First-principles data

Task: estimate the r2SCAN+D3(BJ) result for monoclinic NO₂ (remark: doubtful).
Answer: average volume per atom 13 Å³/atom
As measured, it has a volume of 13.54 Å³/atom (228 K, diffraction).

Task: estimate the PET-OMat-S (machine-learned potential) result for GePb3C3Sn (space group Cm).
Answer: average volume per atom 21 Å³/atom

Q: What does hybrid DFT (HSE06) give for Cu2MnSnOSe3 (space group Cm)?
A: The average volume per atom is 21 Å³/atom.

Task: estimate the rVV10 result for MgMoSe4 (space group C2/c) (-1.5% biaxial strain in the (010) plane).
Answer: average volume per atom 25 Å³/atom

Q: What does r2SCAN+D3(BJ)-ATM give for monoclinic KAsF₄ (space group No. 5) (+0.75% (001) biaxial strain)?
A: The average volume per atom is 17 Å³/atom.

Q: What does DFT (PBEsol) give for rhombohedral Ag₂InSnSb₂ (space group No. 160)?
A: The average volume per atom is 25 Å³/atom.

Q: What does WC give for tetragonal Nb₃Cr (space group No. 123)?
A: The average volume per atom is 16 Å³/atom.

Q: What does DFT (r2SCAN) give for tetragonal LiRbS (space group No. 131)?
A: The average volume per atom is 30 Å³/atom.
Experimentally, LiRbS (P4/nmm) has a volume of 23.67 Å³/atom (diffraction).

Q: What does EAM (force field) give for tetragonal Au₃Cu (space group No. 123)?
A: The average volume per atom is 16 Å³/atom.
In experiments on Au3Cu (Pm-3m), the volume is 17.07 Å³/atom (diffraction).

Q: What does DFT (r2SCAN) give for tetragonal Ga₂AlNP₂ (space group No. 119) (-3% [001] uniaxial strain)?
A: The average volume per atom is 17 Å³/atom.

Q: What does DFT (LDA) give for hexagonal RhSb (space group No. 194)?
A: The average volume per atom is 18 Å³/atom.
When RhSb (Pnma) is measured, the volume is 18.23 Å³/atom (diffraction).

Task: estimate the hybrid DFT (HSE06) result for hexagonal WVRu₆ (space group No. 187).
Answer: average volume per atom 14 Å³/atom

Q: What does SCAN+rVV10 give for SeS2 (space group P1)?
A: The average volume per atom is 27 Å³/atom.

Task: estimate the hybrid DFT (HSE06) result for orthorhombic Cd₂OTe (space group No. 62).
Answer: average volume per atom 23 Å³/atom

Q: What does DFT (r2SCAN) give for Ti5HfSb2 (space group P-4m2)?
A: The average volume per atom is 18 Å³/atom.

Task: estimate the AM05 result for monoclinic HgZn₃TeSe₃ (space group No. 6).
Answer: average volume per atom 25 Å³/atom